DFT results

Task: estimate the vdW-DF result for PdCoSi (P-62m, #189).
Answer: density of states within about 0.2 eV of the Fermi energy 0.833 states/eV per atom

Q: What does PET-MAD-S 1.6 (machine-learned potential) give for Sc3AlN4 (Pm-3m, #221)?
A: The lowest optical-branch frequency at the BZ center (negative for an imaginary mode) is -89.58 cm-1.

Task: estimate the LDA result for AgTl (P4/mmm) (on the lattice of AgCd).
Answer: second-order elastic constant C33 193.5 GPa, second-order elastic constant C44 25.88 GPa, ν_VRH 0.463, polycrystalline longitudinal elastic wave velocity vl 3.471 km s⁻¹, polycrystalline shear wave velocity 0.915 km s⁻¹ and θD^el 120.0 K

Task: estimate the PBEsol result for Mn2FePtCu4 (Pmm2, #25).
Answer: density of states within about 0.2 eV of the Fermi energy 0.599 states/eV per atom, spin polarisation of the electronic states near the Fermi level -25.24 % and largest local spin magnetic moment μ_spin 3.517 Bohr magnetons

Task: estimate the PBEsol result for yttrium monoaluminate (R-3c, #167) (uniaxial strain ∥ [0001]: -3.6%).
Answer: lattice constant a 5.292 Å, c-axis length 12.14 Å, D_calc 5.544 g/cm^3, average nearest-neighbour interatomic distance 1.949 Å, smallest first-neighbour distance of aluminum 1.878 Å and longest Al bond length in the first coordination shell 1.878 Å
As measured, unstrained YAlO3 (perovskite, Pnma) has a density of 5.37 g/cm³ (single crystal).

Q: What does PBEsol give for Au2Si (P6_3/mmc, #194)?
A: The mean atomic volume is 17 Å^3/atom.

Q: What does r2SCAN give for NaAgNb2O6 (R3, #146)?
A: The calculated smallest valence-to-conduction band gap at the same k-point is 2.521 eV.

Q: What does PBEsol give for ZrSiC2 (P6_3mc, #186)?
A: The electron effective mass m* is 0.66 m_e.

Task: estimate the WC+SOC result for NaLiBr2 (P4/mmm).
Answer: calculated band gap 4.2 eV

Task: estimate the HSE06+D3(BJ) result for CdZnSeTe (P3m1, #156) (uniaxial strain ∥ [1-100]: -3%).
Answer: calculated smallest valence-to-conduction band gap at the same k-point 1.451 eV

Q: What does LDA give for KSrCO3F (P-6m2) (+1.5% uniaxial strain along [0001])?
A: The mean atomic volume is 15 Å^3/atom.
In the lab, unstrained KSrCO3F (P-6m2) shows a volume of 16.07 Å³/atom (293 K, diffraction).

Q: What does PET-OMat-S (machine-learned potential) give for cubic boron monoarsenide (strained +2.25% in shear between [001] and [110]) (remark: without LO-TO splitting)?
A: The maximum zone-center phonon frequency (no LO-TO splitting) is 695 cm-1.
In the lab, unstrained BAs (zinc blende, F-43m) shows a highest zone-centre phonon of 698 cm⁻¹ (single crystal, 294 K, Raman spectroscopy).

Q: What does MACE-MPA-0 (machine-learned potential) give for Fe2GaSi (P-6m2, #187)?
A: The formation energy is -0.2 eV/atom.

Q: What does GW (G0W0@PBE) give for rock-salt CsCl (Fm-3m) (+2% biaxial strain in the (001) plane)?
A: The calculated smallest valence-to-conduction band gap at the same k-point is 7.527 eV.
As measured, unstrained CsCl (CsCl type, Pm-3m) has a band gap of 8.3 eV (mostly low-temperature values).

Task: estimate the optB88-vdW result for LuScO2Cl2 (P4mm).
Answer: formation energy -3.3 eV/atom

Task: estimate the PBEsol result for Hf3Zr2N5 (R-3m, #166) (at the lattice parameters of Hf3Ti2N5).
Answer: average nearest-neighbour interatomic distance 2.180 Å and ⟨d⟩ from the Zr site to its 6 NNs 2.221 Å

Q: What does PBE give for Ni2Ti2N3F3 (R3, #146)?
A: The formation energy is -1.4 eV/atom.

Task: estimate the PBEsol result for Pb2CGe (P3m1, #156).
Answer: bulk modulus K 56 GPa

Task: estimate the PBE result for Ni2B (I4/mcm).
Answer: mean atomic volume 9 Å^3/atom
Experiment gives it a volume of 8.82 Å³/atom (diffraction).

Q: What does PBE give for In2NAs (R3m) (+1% biaxial strain in the (11-20) plane)?
A: The c-axis length is 20.21 Å, the D_calc is 5.869 g/cm^3, the average nearest-neighbour interatomic distance is 2.327 Å, the smallest first-neighbour distance of indium is 2.194 Å, the longest In bond length in the first coordination shell is 2.363 Å and the out-of-plane strain normal to (11-20) is -0.911 %.

Task: estimate the PBEsol result for W3MoO12 (Pmm2, #25) (uniaxial strain ∥ [001]: -3%).
Answer: strain energy 9.322 meV/atom and uniaxial tensile stress (negative in compression) -7.658 GPa

Q: What does PBEsol give for MgZnO2 (Pm, #6) (strained +1.5% in shear between [001] and [010])?
A: The strain energy is 0.303 meV/atom and the shear stress τ is 0.547 GPa.

Task: estimate the PBE+D3(BJ) result for ScSb3Se4Te2 (R3m, #160) (+1% biaxial strain parallel to (0001)).
Answer: mean atomic volume 28 Å^3/atom

Q: What does PBEsol give for NbMo2 (P-3m1, #164)?
A: The mean atomic volume is 16 Å^3/atom.

Task: estimate the LDA result for lautite (CuAsS) (-1% biaxial strain parallel to (001)).
Answer: mean atomic volume 18 Å^3/atom
In experiments on unstrained CuAsS (Pnma), the volume is 19.37 Å³/atom (diffraction).

Task: estimate the PBE result for Hf3GeO8 (P-4m2, #115).
Answer: calculated smallest valence-to-conduction band gap at the same k-point 1.034 eV

Q: What does LDA give for W3MoTe8 (P-6m2, #187) (remark: doubtful)?
A: The directionally averaged hole effective mass (harmonic mean) is 1.407 m_e.

Q: What does MACE-MPA-0+D3(BJ) (machine-learned potential) give for HfSSe (P2/m, #10) (+3% biaxial strain parallel to (100)) (remark: without LO-TO splitting)?
A: The maximum zone-center phonon frequency (no LO-TO splitting) is 294 cm-1.

Task: estimate the PBE result for CsLuS2 (R-3m, #166).
Answer: calculated band gap 2.1 eV

Task: estimate the rSCAN result for CaAl2ZrO6 (R32, #155) (remark: doubtful).
Answer: electron effective mass m* 1.40 m_e

Q: What does PBE give for fluorite-type PtGa2?
A: The formation energy is -0.6 eV/atom.

Q: What does rev-vdW-DF2 give for aluminium phosphide (P-6m2, #187) (under 2 GPa)?
A: The density of states within about 0.2 eV of the Fermi energy is 0.325 states/eV per atom, the avg. Fermi velocity vF is 11.07 10⁵ m/s and the H − H(P63/mmc) is -142.8 meV/atom.